DFT results

Formula	Space group	Case	Method	Volume [Å³ per atom]	experimental value
W3TiN4	P3m1	-	DFT-PBEsol	11.6	-
Mo4C3	No. 65	-	DFT-r2SCAN	11.2	-
MnSe	R-3m	-	PET-OMat-S (machine-learned potential)	19.9	MnSe (P63mc): volume = 24.70 Å³/atom (diffraction)
ordered CdS0.25Se0.75	No. 160	-1% biaxial strain in the (0001) plane	HISS	27.3	-
LiAgIn2	Fm-3m	-	DFT-HSE06	20.1	-
CuGaSeTe	I212121	-	DFT-HSE06	24.8	-
ordered Ba0.75Ca0.25Te	No. 65	+2% biaxial strain in the (001) plane	optB88-vdW	41.9	-
InGa2Al3Sb6	P3m1	-2% biaxial strain in the (11-20) plane	AM05	29.3	-
ordered In0.75Ga0.25As	No. 25	-	SOGGA	26.5	-
AgCuGa2S2Te2	No. 5	-	DFT (LDA)	23.2	-
LaAlCO	No. 186	-	vdW-DF2	16.4	-
Be4Se3O	No. 38	-	GFN1-xTB (tight binding)	15.5	-